DFT-r2SCAN run on Rh₄Fe₈Ce in No. 139 finished: energy of formation = -0.11 eV per atom
DFT-r2SCAN run on Ru₂Ca₂Na₃Si₂ in No. 139 finished: energy of formation = -0.46 eV per atom
DFT-PBE run on RuHoGe in No. 62 finished: energy of formation = -0.71 eV per atom
DFT-PBE run on AlPt₂ in No. 189 finished: energy of formation = -0.73 eV per atom [experiment: AlPt2 (Pmma): formation enthalpy = -264 kJ/mol (quoted from the de Boer 1988 and Pretorius 1991 compilations)]